Al-Hf-Pt-Pd compound AlHfPtPd in No. 216 by DFT (r2SCAN) => volume per atom 16 Å3/atom
ordered EuSe0.25Te0.75 in No. 166 by DFT (r2SCAN) => volume per atom 34 Å3/atom
wurtzite gallium nitride, +1.2% axial strain in the [11-20] direction by rMS-RPBEl => volume per atom 12 Å3/atom [observed: unstrained GaN (P63mc): volume = 11.52 Å³/atom (diffraction)]
ordered PbGe3.5Si1.5 in No. 156 by r2SCAN+rVV10 => volume per atom 25 Å3/atom
Cr3Si-type Nb3Rh by optB88-vdW => volume per atom 17 Å3/atom [observed: volume = 16.73 Å³/atom (diffraction)]
YZn2AlSi (yttrium zinc aluminum silicide) in No. 44 by r2SCAN-L => volume per atom 17 Å3/atom
Sc2ZnO4 in R3m, at 4 GPa by AM05 => volume per atom 12 Å3/atom
ordered ZnS0.5Te0.5 in No. 156, (11-20) biaxial strain, ε = +2.4% by HISS => volume per atom 25 Å3/atom
Mg4SnSiO8 in F-43m by SCAN => volume per atom 10 Å3/atom
ZrNb3O6 (zirconium niobium oxide) in No. 148 by DFT (r2SCAN) => volume per atom 14 Å3/atom
HfMnGe (hafnium manganese germanide) in No. 189 by DFT (r2SCAN) => volume per atom 17 Å3/atom
Cd2Ta2O7 in Fd-3m by optPBE-vdW => volume per atom 13 Å3/atom [observed: volume = 12.71 Å³/atom (diffraction)]